Computed values

H<sub>8</sub>NC<sub>3</sub>Cl in P2<sub>1</sub>/c, uniaxially strained by -1.2% along [010] by r2SCAN+D3(BJ)-ATM -> atomic volume 9 Å3/atom; vs observed: unstrained H8NC3Cl (P21/c): volume = 9.42 Å³/atom (296 K, diffraction)
Sr<sub>2</sub>ZrTiO<sub>6</sub> in P4mm by MACE-MPA-0 (machine-learned potential) -> atomic volume 14 Å3/atom